Within PBE+D3, In3GaTe4 (P3m1) (-3% biaxial strain in the (0001) plane) is found to have a volume per atom of 33.7 Å^3/atom.
zinc tin nitride (R3m) was studied in GGA-PBE, where its volume per atom equals 14.1 Å^3/atom.
Within SevenNet-0 (machine-learned potential), rutile titanium(IV) oxide is found to have a volume per atom of 10.7 Å^3/atom. In the lab, TiO2 (P42/mnm) shows a volume of 10.38 Å³/atom (diffraction).
Within GGA-PBEsol, Tl8C4Te2SeS (R3m) is found to have a volume per atom of 25.0 Å^3/atom.
Ta3Si5 (Pmmm) was studied in GGA-PBE, where its volume per atom equals 15.5 Å^3/atom.
Within PET-OMat-S (machine-learned potential), Cd7Sn (P4/mmm) is found to have a volume per atom of 23.8 Å^3/atom.
PtReTe4 (P2/m) was studied in optB88-vdW, where its volume per atom equals 27.1 Å^3/atom.
Within GGA-PBEsol, siderite (iron(II) carbonate) (-1% biaxial strain in the (11-20) plane) is found to have a volume per atom of 9.3 Å^3/atom. Experimentally, unstrained FeCO3 (R-3c) has a volume of 9.77 Å³/atom (diffraction).
Rh3Cu3Al2 (R-3m) was studied in PET-MAD-S 1.6 (machine-learned potential), where its volume per atom equals 13.2 Å^3/atom.
Within PBE+U, MnBO3 (C2/c) is found to have a volume per atom of 9.5 Å^3/atom.
Within r²SCAN, SnSiO4 (Cmmm) is found to have a volume per atom of 9.9 Å^3/atom.
tungstia (Pm-3m) (-1.5% biaxial strain in the (001) plane) was studied in GGA-PBE, where its volume per atom equals 13.6 Å^3/atom. When unstrained WO3 (P21/c) is measured, the volume is 13.24 Å³/atom (diffraction).
Within GGA-PBE, AgSrLaTeO6 (F-43m) is found to have a volume per atom of 14.7 Å^3/atom.
SnSi3C2Ge2 (P3m1) was studied in GFN1-xTB (tight binding), where its volume per atom equals 15.9 Å^3/atom.
HfTiGe2Si2 (F222) (-1.2% biaxial strain in the (001) plane) was studied in GGA-PBE, where its volume per atom equals 15.9 Å^3/atom.
LaPb2 (P6/mmm) was studied in PET-OMat-S (machine-learned potential), where its volume per atom equals 32.4 Å^3/atom.